Compound; Space group; Case; lab value; Functional; Result
tetragonal Sr2SnO4; #138; C atom occupying an O lattice site (CO) (site 1 of 3), 1 in 16; -; r²SCAN; "a 5.839 Å; unit-cell parameter c 12.49 Å; average distance from the impurity site to the 2 nearest atoms 2.135 Å; volume change per atom 2.201 %"
Sc5AgSe8; I-4m2; Zr substituting for Sc (4-fold site), 1 in 10; -; PBEsol; "a 7.873 Å; unit-cell parameter c 11.12 Å; average distance from the impurity site to the 4 nearest atoms 2.548 Å; volume change per atom 0.034 %"
V9Se8; P1; Cl substituting for Se (site 2 of 8), 1 in 16; -; r²SCAN; "a 6.679 Å; b lattice parameter 6.793 Å; unit-cell parameter c 6.760 Å; average distance from the impurity site to the 6 nearest atoms 2.554 Å; volume change per atom -0.300 %"
famatinite (Cu3SbS4); -; Te atom occupying a Cu lattice site (TeCu) (site 1 of 2), 1 in 12; -; r²SCAN; "a 5.439 Å; unit-cell parameter c 10.88 Å; average distance from the impurity site to the 4 nearest atoms 2.833 Å; volume change per atom 3.823 %"
tetragonal In2Al2PAs3; #115; -; -; r²SCAN; "a 4.127 Å; unit-cell parameter c 11.69 Å"
tetragonal CaNi2In2; #139; -; -; r²SCAN; "a 4.344 Å; unit-cell parameter c 10.41 Å; D_calc 6.541 g/cm^3; mean nearest-neighbour (NN) spacing 2.607 Å; closest atom–atom distance 2.254 Å"
tetragonal Yb2CdS4; #141; Bi atom occupying a Cd lattice site (BiCd), 1 in 4; -; r²SCAN; "a 7.920 Å; volume change per atom 2.061 %"
rhombohedral FrIBrCl; #160; Se atom occupying an I lattice site (SeI), 1 in 8; -; r²SCAN; "a 6.570 Å; unit-cell parameter c 12.70 Å; average distance from the impurity site to the 2 nearest atoms 2.490 Å; volume change per atom -0.963 %"
rhombohedral SrCa2Pt9; #166; Zr atom occupying a Sr lattice site (ZrSr), 1 in 4; -; r²SCAN; "a 5.378 Å; unit-cell parameter c 26.61 Å; average distance from the impurity site to the 20 nearest atoms 3.354 Å; volume change per atom -0.563 %"
ilmenite CdSnO3; #148; -; a = 5.454, c = 14.968 Å (ilmenite); HSE06; "a 5.463 Å; unit-cell parameter c 15.07 Å"
SnHfGe2O7; C2; Ga substituting for Ge, 16.7% Ga; -; HSE06; "a 7.157 Å; b lattice parameter 8.729 Å; unit-cell parameter c 4.892 Å; average distance from the impurity site to the 4 nearest atoms 1.856 Å; volume change per atom -0.514 %"
monoclinic CdSn2ZnO4; #6; F atom occupying an O lattice site (FO) (next to 1 Cd and 3 Sn), 1 in 16; -; r2SCAN+D3(BJ); "a 4.761 Å; b lattice parameter 3.271 Å; unit-cell parameter c 7.799 Å; average distance from the impurity site to the 4 nearest atoms 2.429 Å; volume change per atom 0.304 %"
monoclinic In3GaAl2Sb6; #3; Tl atom occupying an In lattice site (TlIn) (site 1 of 2), 1 in 6; -; r²SCAN; "a 6.360 Å; b lattice parameter 6.390 Å; unit-cell parameter c 10.03 Å; average distance from the impurity site to the 4 nearest atoms 2.856 Å; volume change per atom 0.461 %"
tetragonal MgRh4Ge6; #121; -; -; r²SCAN; "a 6.437 Å; unit-cell parameter c 9.055 Å"
tetragonal TaPd; #129; Pt atom occupying a Pd lattice site (PtPd), 1 in 16; -; r²SCAN; "a 3.290 Å; unit-cell parameter c 6.068 Å; average distance from the impurity site to the 14 nearest atoms 2.952 Å; volume change per atom 0.104 %"
orthorhombic Ta15Nb; #65; Ti atom occupying a Ta lattice site (TiTa) (site 2 of 7), 1 in 45; -; r²SCAN; "a 6.639 Å; b lattice parameter 9.306 Å; unit-cell parameter c 9.350 Å; average distance from the impurity site to the 8 nearest atoms 2.877 Å; volume change per atom -0.132 %"
Hg4STe3; Cm; -; -; PBEsol; "a 7.790 Å; b lattice parameter 4.501 Å; unit-cell parameter c 14.94 Å; D_calc 7.838 g/cm^3; mean nearest-neighbour (NN) spacing 2.716 Å; avg. distance from Hg to its 4 NNs 2.760 Å"
tetragonal RhPdGa; #107; -; -; r²SCAN; "a 2.911 Å; unit-cell parameter c 10.00 Å"
TbAg2Si2; I4/mmm; -; a = 4.13, c = 10.722 Å (diffraction); PBEsol; "a 4.102 Å; unit-cell parameter c 10.65 Å; D_calc 7.983 g/cm^3; mean nearest-neighbour (NN) spacing 2.559 Å; closest atom–atom distance 2.284 Å"
Cu2ZnGeTe4; I-42m; Pt substituting for Ge, 1 in 4; -; r²SCAN; "a 6.047 Å; unit-cell parameter c 11.80 Å; average distance from the impurity site to the 4 nearest atoms 2.585 Å; volume change per atom -0.905 %"
cubic Laves phase TiCo2; -; Mn atom occupying a Co lattice site (MnCo), 1 in 16; -; PBEsol; "a 6.558 Å; average distance from the impurity site to the 6 nearest atoms 2.292 Å; volume change per atom 0.244 %"
monoclinic FePtSb6; #12; -; -; r²SCAN; "a 13.05 Å; b lattice parameter 9.227 Å; unit-cell parameter c 9.242 Å"
orthorhombic USeTe; #62; -; -; PBEsol; "a 7.717 Å; b lattice parameter 4.163 Å; unit-cell parameter c 9.148 Å; D_calc 10.05 g/cm^3; mean nearest-neighbour (NN) spacing 2.956 Å; closest atom–atom distance 2.841 Å"
CuInSiO4; Imma; Bi substituting for Si, 1 in 6; -; r²SCAN; "a 5.895 Å; b lattice parameter 6.892 Å; unit-cell parameter c 7.926 Å; average distance from the impurity site to the 4 nearest atoms 2.272 Å; volume change per atom 4.376 %"